- H2 K1 Na1 S2 (Pccm, orthorhombic): PET-OMat-S (machine-learned potential) (remark: doubtful: it relaxed to a cell whose proportions differ from the given one's by over 8%) lowest ω_opt(Γ) (< 0 if imaginary) 73.37 cm⁻¹
- In1 Nb1 O4 (Cmmm, orthorhombic): DFT (PBEsol) atomic volume 12.3 Å3/atom [observed: In1 Nb1 O4 (P2/c): volume = 11.96 Å³/atom (diffraction)]
- Mn1 O1 (R3̄m, rhombohedral), (0001) in-plane biaxial strain of -1%: DFT (PBE) net magnetic moment μ 0.00 μB/atom
- Al2 Cu1 Ni1 (P4/mmm, tetragonal): SevenNet-0 (machine-learned potential) (remark: doubtful: it relaxed to a cell whose proportions differ from the given one's by over 8%; without LO-TO splitting) highest Γ-point phonon frequency 304 cm⁻¹
- Co3 Ni1 Sn4 (R3, rhombohedral): DFT (PBE) enthalpy of formation 0.03 eV/atom
- B5 N6 Sc1 (P6̄m2, hexagonal): rVV10 enthalpy of formation -0.17 eV/atom
- Bi1 O3 Sc1 (R32, rhombohedral): DFT (PBEsol) atomic volume 13.8 Å3/atom [observed: Bi1 O3 Sc1 (C2): volume = 13.73 Å³/atom (diffraction)]
- Si5 Sn1 (P3m1, trigonal): r2SCAN meta-GGA (remark: without LO-TO splitting) highest Γ-point phonon frequency 494 cm⁻¹
- SiO2 (P6222), +1.6% biaxial strain in the (11-20) plane: revPBE computed energy band gap 5.59 eV [observed: unstrained SiO2 (phase not stated): band gap = 9.0 eV (indirect)]
- F6 Ge1 In1 Na1 (F4̄3m, cubic): PET-MAD-S 1.6 (machine-learned potential) enthalpy of formation -2.62 eV/atom
- Se3 Ta1 Te1 W1 (P3m1, trigonal), -0.8% uniaxial strain parallel to [112̄0]: DFT-LDA electronic DOS in a window of about ±0.2 eV centered on the Fermi energy 0.652 states/eV per atom, E_strain 0.701 meV per atom, tension-positive uniaxial stress -0.956 GPa
- AlBN2 (P3m1), -2.4% biaxial strain in the (0001) plane: DFT (PBE) E_strain 17.23 meV per atom, average in-plane normal stress (+ tensile, − compressive) -14.38 GPa
- NbWS3Se (P3m1), -1.2% biaxial strain in the (0001) plane: PBE+D3(BJ) E_strain 4.519 meV per atom, average in-plane normal stress (+ tensile, − compressive) -3.165 GPa
- P1 S1 Te2 Y2 (P3̄m1, trigonal): DFT (PBE) electronic DOS in a window of about ±0.2 eV centered on the Fermi energy 0.962 states/eV per atom
- Cu1 Gd1 La1 O4 (I4mm, tetragonal), (001) in-plane biaxial strain of -0.75%: MACE-MPA-0 (machine-learned potential) E_strain 1.596 meV per atom, average in-plane normal stress (+ tensile, − compressive) -2.492 GPa
- As1 Ca1 Cd1 I1 (Pmm2, orthorhombic), +2% uniaxial strain parallel to [001]: MACE-MPA-0 (machine-learned potential) E_strain 0.781 meV per atom, tension-positive uniaxial stress 0.351 GPa